[r2SCAN meta-GGA] BiMnS₂Br in No. 12: enthalpy of formation = -0.83 eV/atom
[DFT (PBE)] CsNbF₆ in No. 166: V/N = 20.7 Å3/atom; vs experiment: CsNbF6 (R-3): volume = 18.22 Å³/atom (diffraction)
[HSE06 hybrid DFT] Sc₂ZrS₅ in No. 12: computed band gap = 1.98 eV
[HSE06 hybrid DFT] MgZnO₂ in No. 123: computed band gap = 3.50 eV; vs experiment: Mg0.5Zn0.5O (alloy): band gap = 4.5 eV (film, metastable solid solution)
[r2SCAN+rVV10] TiNbSe4 in R3m (remark: the magnetic order is undecided): magnetic moment = 0.14 Bohr magnetons per atom
[DFT (PBE)] Co₉P in No. 83: magnetic moment = 1.33 Bohr magnetons per atom
[r2SCAN meta-GGA] Al₂Cr₂S₅ in No. 1: maximum atomic magnetic moment μ_max = 3.32 μB, μ_0M_s = 0.00 T, FM stabilisation energy against the most favourable competing order = -78 meV per magnetic atom
[HSE06 hybrid DFT] TlLu6Sc5O18 in Cm: computed band gap = 4.18 eV
[r2SCAN meta-GGA] Cr7Se9Cl3 in P1: V/N = 21.7 Å3/atom
[rev-vdW-DF2] Zr₂Be₂Te in No. 166: enthalpy of formation = -0.48 eV/atom
[r2SCAN meta-GGA] T-YTaO4 in I41/a: density = 7.49 g/cm^3, energy relative to the most stable decomposition products = 15 meV per atom, E_coh = 7.45 eV/atom; vs experiment: YTaO4 (phase not stated): density = 7.5 g/cm³ (Nb-activated phosphor)
[r2SCAN+U] Ca₇Fe₂O₉ in No. 44: V/N = 13.2 Å3/atom
[r2SCAN meta-GGA] HfNiH in No. 2: enthalpy of formation = -0.47 eV/atom
[r2SCAN+rVV10] CrNbI₆ in No. 162: enthalpy of formation = -0.57 eV/atom
[r2SCAN meta-GGA] Cs₅Cd₂F₉ in No. 139: enthalpy of formation = -2.79 eV/atom
[r2SCAN meta-GGA] K₂PtIrTe₄ in No. 164: bulk elastic modulus = 46 GPa
[HSE06 hybrid DFT] Mn₂SiO₄ in No. 7: Heyd–Scuseria–Ernzerhof (HSE06) energy gap Eg = 3.63 eV
[r2SCAN meta-GGA] BaTa₂O₆ in No. 162: ε_elec from r2SCAN = 3.70
[DFT (PBE)] Hf₂NiCu in No. 38: magnetic moment = 0.00 Bohr magnetons per atom
[G₀W₀@r2SCAN] CdMnO₂ in No. 123, start: r²SCAN: fundamental gap from single-shot GW on top of r²SCAN = 1.55 eV, G0W0/r2SCAN lowest spin-allowed direct bandgap = 1.74 eV, energy separation between spin-up and spin-down conduction band edges from one-shot GW on r2SCAN = 0.00 eV, energy separation between the spin-up and spin-down valence band maxima in single-shot GW starting from r2SCAN = 0.00 eV
[HSE06 hybrid DFT] YbSbO₄ in No. 109: maximum atomic magnetic moment μ_max = 0.98 μB, μ_0M_s = 0.15 T, FM stabilisation energy against the most favourable competing order = 125 meV per magnetic atom
[r2SCAN+U] KFeO2 in Pna21, gap: own, wavelength: 589, thickness: 500: computed offset of the absorption edge above Eg = 0.02 eV, polarization anisotropy of the absorption onset = 0.00 eV, optical absorption coefficient α at 589 nm = 0.00 per μm, theoretical maximum solar cell efficiency for a film 500 nm thick = 0.7 %, real refractive index (589 nm) = 2.01, Δn(589 nm) = 0.020
[PBEsol+DMFT at 600 K with U = 7.1 eV] rhombohedral CrCl₃, u: 7.1, double counting: following, kelvin: 600: magnetic-ion character at the poorer band edge in DMFT, set to 0 if gapless or if a wide band determines the gap = 65 %
[r2SCAN meta-GGA] Sc₄Rh₇Si₆ in No. 229: density = 6.93 g/cm^3, energy relative to the most stable decomposition products = -21 meV per atom, E_coh = 5.95 eV/atom, DOS(EF) = 0.47 per eV per atom